* Sr3(AsO4)2 [R-3c], no spin: r2SCAN mean atomic volume 14 A^3/atom
* Ni3IrSi8 [Pm-3m]: r2SCAN mean atomic volume 14 A^3/atom
* Nb4N5 [I4/m]: r²SCAN+rVV10 mean atomic volume 11 A^3/atom [measured: volume = 11.28 Å³/atom (diffraction)]
* BaPtSn [Pnma]: r2SCAN mean atomic volume 26 A^3/atom
* Y2GeAs [Cmcm]: r²SCAN+rVV10 mean atomic volume 24 A^3/atom
* Nd5Te7 [C2/m]: r2SCAN mean atomic volume 35 A^3/atom
* ZrNbB2 [Amm2]: r2SCAN mean atomic volume 12 A^3/atom
* K2SO3 [P-3m1]: r2SCAN mean atomic volume 18 A^3/atom
* Ce2InO2 [I4/mmm]: HSE06 mean atomic volume 23 A^3/atom
* Y2NiBi4 [P-4m2]: r²SCAN+rVV10 mean atomic volume 27 A^3/atom
* Bi4As2Se3 [P-3m1]: HSE06+D3 mean atomic volume 27 A^3/atom
* anti-Th3P4-type Y4Sb3, no spin: r2SCAN mean atomic volume 28 A^3/atom [measured: Y4Sb3 (I-43d): volume = 26.47 Å³/atom (diffraction)]
* TeSe [P3121]: r²SCAN+rVV10 mean atomic volume 30 A^3/atom
* BaGaN [C2/m]: r²SCAN+rVV10 mean atomic volume 23 A^3/atom
* CuPt-ordered InGaP2: r²SCAN+rVV10 mean atomic volume 23 A^3/atom
* LiCoGa5 [P4/mbm]: r2SCAN mean atomic volume 15 A^3/atom
* SrCo7Pd24 [Pm-3m]: r2SCAN mean atomic volume 15 A^3/atom
* Ti3Si4 [Cmcm]: r2SCAN mean atomic volume 15 A^3/atom
* CaAl2O4 [P63]: r2SCAN mean atomic volume 13 A^3/atom [measured: CaAl2O4 (P21/c): volume = 12.76 Å³/atom (diffraction)]
* ScFeGa3 [Pm-3m]: r2SCAN mean atomic volume 16 A^3/atom
* LiBiO3 [R-3]: HSE06 mean atomic volume 12 A^3/atom
* Sr3Bi2Se6 [R-3m]: r2SCAN mean atomic volume 31 A^3/atom
* YGa3Al8P12 [P1]: B3LYP mean atomic volume 22 A^3/atom
* Y27SiN26 [Fm-3m]: r²SCANh mean atomic volume 15 A^3/atom